Q: What does PET-MAD-S 1.6 (machine-learned potential) give for Ga$_2$In$_2$As$_3$F$_3$ (R3)?
A: The volume is 22.2 Å³/atom.

Task: estimate the r²SCAN result for SnSiO$_4$ (Cc) (+2.4% uniaxial deformation along [010]).
Answer: volume 16.7 Å³/atom

Task: estimate the GGA-PBEsol result for Co$_3$Fe$_5$ (Im$\bar{3}$m) ((001) in-plane biaxial strain of -0.8%).
Answer: volume 10.9 Å³/atom

Q: What does rev-vdW-DF2 give for ReWSe$_2$Te$_2$ (P3m1)?
A: The volume is 22.7 Å³/atom.

Q: What does GGA-PBEsol give for Zn$_3$MgO$_4$ (Cm)?
A: The volume is 11.9 Å³/atom.

Q: What does GGA-PBEsol give for NbMo (Cmmm)?
A: The volume is 16.2 Å³/atom.

Q: What does MACE-MPA-0 (machine-learned potential) give for C2Ge5Si5 (P3m1)?
A: The volume is 18.0 Å³/atom.

Task: estimate the SevenNet-0+D3(BJ) (machine-learned potential) result for GaScY$_2$N$_4$ (R$\bar{3}$m) (-3% uniaxial deformation along [1$\bar{1}$00]).
Answer: volume 12.3 Å³/atom

Q: What does GGA-PBEsol give for TiZr$_2$HfSe$_8$ (P$\bar{4}$2m)?
A: The volume is 22.6 Å³/atom.

Q: What does WC give for HgCd$_2$Se$_3$ (Imm2)?
A: The volume is 28.1 Å³/atom.

Task: estimate the GGA-PBE result for CrLa$_3$GeSi (Pnma).
Answer: volume 26.9 Å³/atom

Q: What does GGA-PBEsol give for WVNbO$_8$ (Cm)?
A: The volume is 13.3 Å³/atom.

Q: What does revPBE give for Sr (Im-3m)?
A: The volume is 57.2 Å³/atom.
As measured, Sr (Fm-3m) has a volume of 56.32 Å³/atom (diffraction).

Task: estimate the GGA-PBEsol result for ZnPbSeTe (Fmmm) (at 2 GPa).
Answer: volume 24.3 Å³/atom

Q: What does modified Tersoff (force field) give for hexagonal diamond silicon (P6$_3$/mmc) (+0.8% uniaxial deformation along [0001])?
A: The volume is 20.2 Å³/atom.
Experimentally, unstrained Si (Fd-3m) has a volume of 20.02 Å³/atom (298 K, diffraction).

Q: What does r²SCAN give for NbHf$_3$C$_4$ (Pm$\bar{3}$m)?
A: The volume is 12.1 Å³/atom.

Q: What does LDA give for SiGe$_3$ (P3m1) ((0001) in-plane biaxial strain of +0.75%)?
A: The volume is 21.7 Å³/atom.

Q: What does GFN1-xTB (tight binding) give for RuCo3Si8 (R-3m) (at 4 GPa)?
A: The volume is 14.1 Å³/atom.

Task: estimate the r²SCAN result for Cu$_5$In$_3$O$_4$ (C2) ((001) in-plane biaxial strain of +1%).
Answer: volume 16.6 Å³/atom

Q: What does GGA-PBEsol give for Zr$_2$SrBaO$_6$ (P4/mmm) (P4/mmm ordered phase, 67% dissimilar pairs)?
A: The volume is 14.4 Å³/atom.

Task: estimate the GGA-PBE result for HfMoN2 (P-3m1) (-3% biaxial strain in the (0001) plane).
Answer: volume 10.5 Å³/atom

Q: What does PET-OMat-S (machine-learned potential) give for MoSi$_2$C$_3$ (P3m1)?
A: The volume is 11.2 Å³/atom.

Task: estimate the MACE-MPA-0 (machine-learned potential) result for anti-NiAs-type niobium nitride.
Answer: volume 10.9 Å³/atom
Experimentally, it has a volume of 10.55 Å³/atom (diffraction).

Q: What does SevenNet-l3i5 (machine-learned potential) give for Sr2ZrSnO6 (P4/mmm)?
A: The volume is 14.3 Å³/atom.

Task: estimate the GGA-PBEsol result for Zr$_2$LaNaO$_6$ (Fm$\bar{3}$m).
Answer: volume 13.8 Å³/atom

Task: estimate the PET-OMAD-S (machine-learned potential) result for SnSi$_2$ (I$\bar{4}$m2) ((001) in-plane biaxial strain of -0.75%).
Answer: volume 24.2 Å³/atom

Q: What does PET-OMat-S (machine-learned potential) give for AlScN$_2$ (P3m1)?
A: The volume is 12.6 Å³/atom.

Task: estimate the PET-OMat-S (machine-learned potential) result for CSi$_5$ (P3m1).
Answer: volume 16.9 Å³/atom

Q: What does MACE-MPA-0 (machine-learned potential) give for Tl$_2$ZnLa$_2$Li (P$\bar{6}$m2)?
A: The volume is 26.1 Å³/atom.

Q: What does PET-OMat-S (machine-learned potential) give for Sc$_2$YLaO$_6$ (P4/mmm)?
A: The volume is 13.3 Å³/atom.

Q: What does GFN1-xTB (tight binding) give for zinc-blende SiGe (at 2 GPa)?
A: The volume is 22.6 Å³/atom.

Task: estimate the GFN1-xTB (tight binding) result for silver iodide-IV ((001) in-plane biaxial strain of +3%) (remark: doubtful: it relaxed to a cell whose proportions differ from the given one's by over 8%).
Answer: volume 31.9 Å³/atom
In experiments on unstrained AgI (P6mm), the volume is 34.45 Å³/atom (diffraction).